DFT results

Within HSE06@PBE, O4 Si1 Zr1 (space group P-421m) is found to have a calculated lowest direct bandgap of 4.755 eV.

As measured, MgTe (F-43m) has a band gap of 3.5 eV (quoted in the Experimental column of Table 1). Within PBEsol+SOC, MgTe (space group Fm-3m) (remark: doubtful: the gap is so narrow that the bands may be crossed or inverted) is found to have a calculated lowest direct bandgap of 1.933 eV.